Computed values

At the SCAN+rVV10 level, orthorhombic TiTa₂C₂ (space group Immm) shows a density of states within about 0.2 eV of the Fermi level of 0.426 states/eV per atom. According to r2SCAN+SOC, orthorhombic WMoRu₅Cu (space group Amm2) has a density of states within about 0.2 eV of the Fermi level of 0.760 states/eV per atom. According to v2-sregTM, PbGeSi8 (space group R3m) has a density of states within about 0.2 eV of the Fermi level of 0.109 states/eV per atom. According to LDA, HfSeTe (space group P3m1) has a density of states within about 0.2 eV of the Fermi level of 0.238 states/eV per atom. According to PBEsol, orthorhombic V₄CrMo₃ (space group Fmmm) has a density of states within about 0.2 eV of the Fermi level of 0.907 states/eV per atom, a shear modulus (Hill average) of 78.00 GPa, a Young's modulus (Hill average) of 211.0 GPa, a Poisson's ratio (Hill average) of 0.352, a longitudinal speed of sound in a polycrystal of 6.420 km/s and a transverse speed of sound in a polycrystal of 3.064 km/s. According to LAK, CoAuSn (space group I4/mmm) has a density of states within about 0.2 eV of the Fermi level of 0.595 states/eV per atom. According to PBEsol, orthorhombic Mo₂Sn₃Si (space group Fmm2) has a density of states within about 0.2 eV of the Fermi level of 0.439 states/eV per atom, a shear modulus (Hill average) of 86.54 GPa, a Young's modulus (Hill average) of 215.5 GPa, a Poisson's ratio (Hill average) of 0.245, a longitudinal speed of sound in a polycrystal of 5.530 km/s and a transverse speed of sound in a polycrystal of 3.214 km/s. According to PBEsol, Co3Al2B2 (space group Cmmm) has a density of states within about 0.2 eV of the Fermi level of 0.645 states/eV per atom, a shear modulus (Hill average) of 98.64 GPa, a Young's modulus (Hill average) of 254.8 GPa, a Poisson's ratio (Hill average) of 0.292, a longitudinal speed of sound in a polycrystal of 7.316 km/s and a transverse speed of sound in a polycrystal of 3.966 km/s. At the PBEsol level, tetragonal InTiPt₆ (space group P4/mmm) shows a density of states within about 0.2 eV of the Fermi level of 0.530 states/eV per atom, a shear modulus (Hill average) of 94.54 GPa, a Young's modulus (Hill average) of 251.1 GPa, an elastic constant C11 of 344.8 GPa, an elastic constant C12 of 196.4 GPa and an elastic constant C13 of 193.3 GPa. At the r2SCAN level, tetragonal TiNbSb (space group I4mm) shows a density of states within about 0.2 eV of the Fermi level of 0.557 states/eV per atom, a mean Fermi velocity of 3.912 10⁵ m/s, a Drude plasma energy (mean over directions) of 3.892 eV, a Drude plasma energy (in the basal plane) of 3.625 eV, a Drude plasma energy (along c) of 4.378 eV and a resistivity times mean free path, ρλ (mean over directions) of 15.30 10⁻¹⁶ Ω m². At the r2SCAN level, hexagonal CoWP₂ (space group P6₃/mmc) shows a density of states within about 0.2 eV of the Fermi level of 0.459 states/eV per atom. At the MS-B86bl level, tetragonal Ti₂VSn (space group P4/mmm) (in the unit cell of Ti₂TaSn) shows a density of states within about 0.2 eV of the Fermi level of 0.837 states/eV per atom and a mean Fermi velocity of 2.916 10⁵ m/s. According to LDA, trigonal GeSiC (space group P3m1) (at 3 GPa) has a density of states within about 0.2 eV of the Fermi level of 0.181 states/eV per atom. According to r2SCAN+SOC, tetragonal BaZnSi₃ (space group I4mm) has a density of states within about 0.2 eV of the Fermi level of 0.296 states/eV per atom. According to LDA, tetragonal CuInSn (space group P4₂/mmc) has a density of states within about 0.2 eV of the Fermi level of 0.331 states/eV per atom. At the rVV10 level, orthorhombic MnGa₄ (space group Pnnm) (remark: not the ground state) shows a density of states within about 0.2 eV of the Fermi level of 0.454 states/eV per atom, a spin polarisation near the Fermi level of -1.37 % and a largest spin moment on one atom of 3.096 μB. In the lab, MnGa4 (cubic PtHg4 type, Im-3m) shows an ordered moment of 0.8 μB (for Mn, 1.5 K, neutron powder diffraction). According to HSE06, hexagonal gallium monoarsenide (space group P6₃/mmc) has a density of states within about 0.2 eV of the Fermi level of 0.315 states/eV per atom and a mean Fermi velocity of 10.79 10⁵ m/s. At the r2SCAN-L level, cubic V₆IrGa (space group Pm3̄) shows a density of states within about 0.2 eV of the Fermi level of 0.957 states/eV per atom. According to r2SCAN+D3(BJ)-ATM, hexagonal Zr₃CN₂ (space group P6̄2m) has a density of states within about 0.2 eV of the Fermi level of 0.539 states/eV per atom. At the LDA level, trigonal HfPt₂S₅Se (space group P3m1) shows a density of states within about 0.2 eV of the Fermi level of 0.117 states/eV per atom. At the HSEsol level, hexagonal Ti₂Al (space group P6̄2m) shows a density of states within about 0.2 eV of the Fermi level of 0.366 states/eV per atom. At the PBEsol level, rhombohedral Mg₄RhPd₂Au (space group R3̄m) (+2% [0001] uniaxial strain) shows a density of states within about 0.2 eV of the Fermi level of 0.423 states/eV per atom, an energy relative to the unstrained cell of 3.050 meV/atom and a uniaxial stress, positive in tension of 3.078 GPa. At the rVV10 level, trigonal TiSnS₂Te₂ (space group P3m1) shows a density of states within about 0.2 eV of the Fermi level of 0.531 states/eV per atom, a shear modulus (Hill average) of 9.09 GPa, a Young's modulus (Hill average) of 24.67 GPa, an elastic constant C11 of 58.35 GPa, an elastic constant C12 of 22.13 GPa and an elastic constant C13 of 20.96 GPa. At the r2SCAN+rVV10 level, RuIrGa2 (space group Fm-3m) shows a density of states within about 0.2 eV of the Fermi level of 0.264 states/eV per atom and a mean Fermi velocity of 8.898 10⁵ m/s. At the HSE06 level, orthorhombic TiMo₂TaSi₄ (space group Pmm2) shows a density of states within about 0.2 eV of the Fermi level of 0.403 states/eV per atom. At the LDA level, cubic Pt₃Al ((110) biaxial strain, ε = -0.8%) shows a density of states within about 0.2 eV of the Fermi level of 0.640 states/eV per atom, a mean Fermi velocity of 4.008 10⁵ m/s, an energy relative to the unstrained cell of 2.486 meV/atom and a mean in-plane stress, positive in tension of -3.637 GPa. According to rSCAN, cubic CuAg (space group Fd3̄m) (remark: doubtful) has a density of states within about 0.2 eV of the Fermi level of 0.295 states/eV per atom. At the r2SCAN+SOC level, orthorhombic Pb₄GeSn₃ (space group Cmm2) shows a density of states within about 0.2 eV of the Fermi level of 0.145 states/eV per atom. According to PBEsol, orthorhombic Sc₂AsSe (space group Pmmn) has a density of states within about 0.2 eV of the Fermi level of 0.360 states/eV per atom, a shear modulus (Hill average) of 56.54 GPa, a Young's modulus (Hill average) of 140.2 GPa, a Poisson's ratio (Hill average) of 0.240, a longitudinal speed of sound in a polycrystal of 5.692 km/s and a transverse speed of sound in a polycrystal of 3.329 km/s. According to HSE06, cubic Pd₃Al (space group Pm3̄m) (in the unit cell of Pd₃In) has a density of states within about 0.2 eV of the Fermi level of 0.575 states/eV per atom and a mean Fermi velocity of 4.413 10⁵ m/s. According to vdW-DF3-opt2, rhombohedral Sc₄Au₃In (space group R3̄m) (at 3 GPa) has a density of states within about 0.2 eV of the Fermi level of 0.833 states/eV per atom. According to HSE06, tetragonal MgRh₂NiC (space group P4/mmm) has a density of states within about 0.2 eV of the Fermi level of 0.082 states/eV per atom, a shear modulus (Hill average) of 103.4 GPa, a Young's modulus (Hill average) of 267.4 GPa, an elastic constant C11 of 411.4 GPa, an elastic constant C12 of 149.4 GPa and an elastic constant C13 of 123.2 GPa.